{"compound": "cubic Mn₃CdN", "space_group": "Pm3̄m", "method": "r2SCAN", "remark": "not the ground state; without LO-TO splitting", "highest Γ-point phonon frequency [cm^-1]": 575}
{"compound": "perovskite lanthanum lutetium oxide", "method": "HSE06", "calculated lowest direct band-gap energy E_dir [eV]": 6.366, "measured": "optical gap 5.6 eV (at an unstated temperature, on a single crystal)"}